Calculated properties

[DFT-PBEsol] Mg6SeSTe4 [C2/m], neutral Mg vacancy (site 1 of 2), 36-atom cell: average nearest-neighbor outward relaxation at the defect site = 0.073 Å, maximum host-atom displacement Δr_max = 0.265 Å
[DFT (LDA)] matlockite-type SrFCl, Te_{Cl} defect, 1-in-8 replacement: net spin magnetization integrated over the cell = 1 Bohr magnetons, largest local spin magnetic moment μ_spin = 0.494 Bohr magnetons
[DFT-PBE] orthorhombic ordered Sc₀.₇₅Al₀.₂₅N [No. 65], Vac_{Al}⁰ defect, relative to the pure elements, supercell of 32 atoms (remark: doubtful: it includes the strain energy of another functional's geometry): ΔE_f = 7.5 eV
[DFT-PBE] WC-type niobium nitride, (11-20)-oriented surface, t_film = 8.8 Å (remark: doubtful: it includes the strain energy of another functional's geometry): surface energy = 3.0 J/m²
[DFT-r2SCAN] orthorhombic Pd₄Au₃Ag₂In₃ [No. 44], Hg_{In} defect (next to 3 Ag, 4 Au and 5 Pd), 16.7% Hg substitution: near-Fermi-level density of states (DOS, window half-width ≈ 0.4 eV) = 0.312 states/eV per atom
[SevenNet-0 (machine-learned potential)] Li2AgF6 [P42/mnm]: cell volume per atom = 12 Å³/atom
[rev-vdW-DF2] TaMoSe4 [P-6m2], W substituting for Mo, under -0.75% of biaxial strain in the (0001) plane, 1 in 4: near-Fermi-level density of states (DOS, window half-width ≈ 0.4 eV) = 0.371 states/eV per atom
[MS2] SnGe2N4 [P21/m]: conduction-band effective mass = 0.18 m0
[PBE0@PBE] orthorhombic Al₂GaP₂As [No. 44], (010)-oriented surface, t_film = 7.9 Å (remark: doubtful: the step to a band edge, which was taken from another method's bands, may not hold here): E_vac − E_CBM = 3.6 eV
[PBE+D3(BJ)] alpha-bismuth selenide, two-dimensional crystal, 3 monolayers: orientationally averaged effective hole mass (harmonic average) = 2.586 m0
[PET-OMAD-S (machine-learned potential)] B1 lutetium monoselenide: cell volume per atom = 22 Å³/atom; vs experiment: volume 21.67 Å³/atom (diffraction)
[DFT-PBEsol] orthorhombic ordered Sn₀.₁₂₅Si₀.₈₇₅ [No. 35], (010)-oriented surface, H-passivated thin film, t = 4.8 Å: E_vac − E_CBM = 4.1 eV